[hybrid DFT (HSE06)] MoS2, nanosheet, +2% uniaxial strain along the shortest lattice vector: calculated E_g = 2.01 eV
[HSE06@PBE] KYBiTaO6 in P4mm: calculated E_g = 3.15 eV
[HSE06@PBE] hexagonal NaMgP in P6_3mc, +2.25% biaxial strain parallel to (0001), zero out-of-plane strain: calculated E_g = 1.66 eV
[DFT-LDA] cubic FeCr2S4 in Fd-3m: calculated E_g = 0.00 eV
[DFT-LDA] RuMoCN in P-6m2, at 6 GPa: calculated E_g = 0.00 eV
[HSE06@PBE] hexagonal LaCl3, +3.6% biaxial strain parallel to (0001), zero out-of-plane strain: calculated E_g = 6.22 eV [observed: unstrained LaCl3 (P63/m): band gap 7.0 eV]
[hybrid DFT (HSE06)] tetragonal ordered PbHf0.5Ti0.5O3 in P4mm, initial space group Cm: calculated E_g = 3.78 eV
[DFT (PBEsol)] V2NbMoO8 in Cmmm, -0.8% uniaxial strain along [001]: calculated E_g = 0.00 eV